Calculated properties

TiZrBa2O6 (Fm-3m), -1.5% axial strain in the [110] direction by AM05 => hole effective mass (harmonic mean over directions) 1.162 m_0, strain-induced change in total energy 2.593 meV/atom, longitudinal stress in uniaxial tension (+) or compression (−) -4.084 GPa
Ti5HfCN5 (Cm), -0.5% uniaxial strain along [100] by GFN1-xTB (tight binding) => cell volume per atom 9.4 Å^3/atom
A-type Y2O3, under biaxial strain of +3% in the (11-20) plane by PBE0@PBE => calculated minimum direct band gap 6.702 eV; vs expt.: unstrained Y2O3 (Ia-3): band gap 5.6 eV (approximate value)
BN (F-43m), under biaxial strain of -2% in the (001) plane by GW (G0W0 from LDA) => calculated VBM–CBM gap 6.10 eV; vs expt.: unstrained BN (zinc blende, F-43m): band gap 6.36 eV (8 K, luminescence excitation spectroscopy)
CoTiSi (P-62m), under biaxial strain of -3.6% in the (11-20) plane by PET-OMat-S (machine-learned potential) => strain-induced change in total energy 34.83 meV/atom, mean in-plane stress σ∥ (positive = tensile) -12.26 GPa
Bi2AuAg (Immm) by PBEsol+D3(BJ) (remark: doubtful: it includes the strain energy of another functional's geometry) => E_form 0.15 eV/atom
GeSe, sheet, +1.5% biaxial strain in its plane by HSE06 => calculated VBM–CBM gap 1.41 eV
VAu4O4 (I-42m), +2% axial strain in the [001] direction by PBEsol => cell volume per atom 14.9 Å^3/atom